* ordered Ga0.25Al0.75P0.25As0.75 [Amm2], Ge-for-As substitution (next to 4 Al), sublattice concentration 1/18: MACE-MPA-0 (machine-learned potential) substitution energy 1.50 eV
* GaNiTlF6 [P312], neutral Tl self-interstitial, supercell of 27 atoms: r2SCAN meta-GGA net spin moment of the cell 5 μB, largest spin moment on one atom 1.650 μB
* NbMo3Se8 [P-6m2]: DFT-LDA density of states within about 0.4 eV of the Fermi level 0.238 states/eV per atom
* WCrCN [P3m1], S-for-N substitution, sublattice concentration 1/9: rMS-RPBEl (remark: doubtful: it includes the strain energy of another functional's geometry) substitution energy 1.71 eV
* TiCu2Al [P63/mmc], (10-10) surface, 7.1 Å film: optPBE-vdW (remark: doubtful: it includes the strain energy of another functional's geometry) surface energy 2.15 J/m2
* AlMo (001) surface [Fd-3m], film 4.6 angstroms in thickness: r2SCAN meta-GGA mean distance to the nearest neighbour 2.677 Å, distance between the film's outermost nuclei 3.086 Å, shortest distance between two atoms 2.676 Å
* 1T'-WTe2 [P21/m], sheet, 3 layers: r2SCAN+D3(BJ) work function 4.61 eV [experimental value: WTe2 (Pmn21): work function 4.9 eV ((001) face, laser ARPES)]
* Na2SrSnI6 [R3], neutral Sr vacancy, 40-atom cell, from the pure elements: BEEF-vdW (remark: doubtful: it includes the strain energy of another functional's geometry) formation energy 6.03 eV
* CuV9 (010) surface [Cmmm], film 7.9 angstroms in thickness: r2SCAN+rVV10 work function 4.70 eV
* SnNaBr3, sheet: r2SCAN meta-GGA calculated widest gap near the Fermi level 2.695 eV, calculated gap between filled and empty levels 2.695 eV
* BaLa2Zn3 [P4/mmm], (101) surface, 14.3 Å film: AM05 (remark: doubtful: it includes the strain energy of another functional's geometry) surface energy 1.08 J/m2
* Pt7Hf [C2/m], neutral N interstitial, supercell of 32 atoms: r2SCAN meta-GGA largest shift of a host atom 0.148 Å
* Hf3SiC [Cmcm], neutral O interstitial, supercell of 30 atoms: r2SCAN meta-GGA density of states within about 0.4 eV of the Fermi level 0.450 states/eV per atom
* NiGeP3 [Cc]: DFT (PBEsol) density of states within about 0.4 eV of the Fermi level 0.297 states/eV per atom
* HgCu2SiSe2Te2 [C2], Cl-for-Se substitution, sublattice concentration 1/8: HSE06 hybrid DFT (remark: doubtful) substitution energy 0.61 eV
* L12 CrPt3 [Pm-3m], Re substituting for Cr, 1 in 8: r2SCAN+rVV10 (remark: doubtful) substitution energy 0.89 eV
* SnTe [Pnma], Ge-for-Sn substitution, sublattice concentration 1/16: r2SCAN+rVV10 lattice constant a 12.19 Å, lattice constant b 4.390 Å, lattice constant c 4.787 Å, mean distance from the doped site to its 3 nearest neighbours 2.780 Å, change in volume per atom -0.758 %
* Rh2Ir7 (10-10) surface [P-31m], film 8.1 angstroms in thickness: r2SCAN meta-GGA surface energy 2.95 J/m2
* CuAu2 (001) surface [I4/mmm], film 5.7 angstroms in thickness: r2SCAN meta-GGA surface energy 0.85 J/m2
* Pb3MgS3Se (010) surface [Cm], film 6.1 angstroms in thickness: DFT (PBEsol) calculated band gap 0.47 eV
* Au6NiPd (100) surface [I4/mmm], film 10.1 angstroms in thickness: DFT (PBEsol) mean distance to the nearest neighbour 2.723 Å, distance between the film's outermost nuclei 8.093 Å, shortest distance between two atoms 2.585 Å
* Ni2Co3Fe (11-20) surface [P3m1], film 6.1 angstroms in thickness: r2SCAN meta-GGA density of states within about 0.2 eV of the Fermi level 0.828 states/eV per atom, spin polarisation near the Fermi level -68.25 %, largest spin moment on one atom 3.233 μB
* Sc7Hf2 [P-31m], neutral H interstitial, 27-atom cell, Sc-rich: r2SCAN meta-GGA formation energy -0.86 eV
* AgInSe2, (11-20) film, about 9 Å thick (on the ordered crystal's own axes), with Te for the outermost Se: HISS electron affinity 4.36 eV